HSEsol predicts that Ag2KAs in I4_1/amd has a calculated least direct gap of 0.85 eV, a density of 4.32 g/cm³ and an energy above competing phases of 151 meV/atom.
hybrid DFT (HSE06) gives GeICl2 in C2/m a calculated least direct gap of 3.29 eV.
r2SCAN0 gives beryllium carbonate in P3_121 a calculated least direct gap of 9.58 eV, a density of 2.69 g/cm³ and an energy above competing phases of 33 meV/atom.
hybrid DFT (HSE06) gives δ-lithium aluminate a calculated least direct gap of 8.32 eV.
hybrid DFT (HSE06) gives NbAg3S4 in I-42m a calculated least direct gap of 2.53 eV.
r2SCAN0 predicts that AlLiK2F6 in P-3m1 has a calculated least direct gap of 11.49 eV, a density of 3.13 g/cm³ and an energy above competing phases of -31 meV/atom. In the lab, AlLiK2F6 (high-temperature form, P3m1) shows a density of 2.998 g/cm³ (single crystal, X-ray density, X-ray diffraction).
hybrid DFT (HSE06) gives guanajuatite (bismuth selenide) a calculated least direct gap of 1.53 eV. Experiment gives Bi2Se3 (tetradymite, R-3m) a band gap of 0.27 eV (298 K).
r2SCANh predicts that TaNaN2 in R-3m has a calculated least direct gap of 2.85 eV, a calculated band gap with spin-orbit coupling of 2.19 eV, a density of 8.14 g/cm³ and an energy above competing phases of -168 meV/atom.
hybrid DFT (HSE06) predicts that KAgF4 in I4/mcm has a calculated least direct gap of 4.17 eV and a density of 3.55 g/cm³. Experimentally, KAgF4 (I4/mcm) has a density of 3.81 g/cm³ (KBrF4 type, powder, X-ray density).
hybrid DFT (HSE06) predicts that RbLi3BeO3 in Aem2 has a calculated least direct gap of 6.22 eV.
r2SCAN+U gives potassium hexafluoronickelate(IV) in Fm-3m a calculated least direct gap of 2.94 eV.
r2SCAN+rVV10 predicts that (C2H8N)2(Br2)Br2 in C2/m has a calculated least direct gap of 2.56 eV.
r2SCAN+rVV10 gives NbBaO2F3 in P4/nmm a calculated least direct gap of 2.85 eV.
hybrid DFT (HSE06) predicts that Pd2S3Cl in C2/m has a calculated least direct gap of 1.46 eV.
hybrid DFT (HSE06) gives Y2CsF7 in Cmmm a calculated least direct gap of 8.94 eV.
r2SCANh gives kyawthuite (bismuth antimonate) in C2/c a calculated least direct gap of 4.37 eV, a density of 8.40 g/cm³ and an energy above competing phases of -78 meV/atom.
r2SCANh predicts that AgBiS2 in R-3m has a calculated least direct gap of 2.00 eV, a density of 7.11 g/cm³ and an energy above competing phases of 13 meV/atom. When AgBiS2 (matildite, P-3m1) is measured, the density is 6.9 g/cm³.
hybrid DFT (HSE06) gives In2PtI8 in C2/m a calculated least direct gap of 2.63 eV.
hybrid DFT (HSE06) predicts that BeAl2S4 in Fd-3m has a calculated least direct gap of 3.21 eV.
hybrid DFT (HSE06) gives MgP2O6 in C222 a calculated least direct gap of 7.02 eV, a density of 2.33 g/cm³ and an energy above competing phases of 63 meV/atom. When MgP2O6 (amorphous) is measured, the density is 2.43 g/cm³ (melt-quenched glass).
hybrid DFT (HSE06) predicts that Bi2InTe3Cl3 in Cm has a calculated least direct gap of 2.47 eV and a calculated band gap with spin-orbit coupling of 1.46 eV.
hybrid DFT (HSE06) gives cesium chromium tribromide in Cmcm a calculated least direct gap of 2.34 eV.
DFT (r2SCAN) gives TcCaO4 in I4_1/a a calculated least direct gap of 0.64 eV.
r2SCAN+U gives ScMoBr6 in Pmma a calculated least direct gap of 2.31 eV.
DFT (r2SCAN) predicts that orthorhombic cadmium stannate has a calculated least direct gap of 1.15 eV.
HSEsol predicts that Ruddlesden–Popper SnCs2I2Cl2 in I4/mmm has a calculated least direct gap of 1.91 eV, a calculated band gap with spin-orbit coupling of 1.73 eV, a density of 4.06 g/cm³ and an energy above competing phases of -6 meV/atom. Experimentally, SnCs2I2Cl2 (I4/mmm) has an optical gap of 2.62 eV and an optical gap of 2.62 eV (powder, diffuse reflectance).
DFT-PBEsol gives HgRbCs2F5 in Pmm2 a calculated least direct gap of 3.04 eV.
hybrid DFT (HSE06) gives Ra7Sr3(O2)10 in Pmmm a calculated least direct gap of 4.05 eV, a density of 7.13 g/cm³ and an energy above competing phases of 31 meV/atom.
hybrid DFT (HSE06) predicts that Au3NaRb2As2 in R-3m has a calculated least direct gap of 1.29 eV.
hybrid DFT (HSE06) gives TcReTe4 in P-1 a calculated least direct gap of 0.85 eV.
PBE0 predicts that ThSrF6 in P-6m2 has a calculated least direct gap of 8.82 eV, a density of 6.48 g/cm³ and an energy above competing phases of 81 meV/atom.
DFT (r2SCAN) predicts that LaBa3Sb3 in R3c has a calculated least direct gap of 1.01 eV.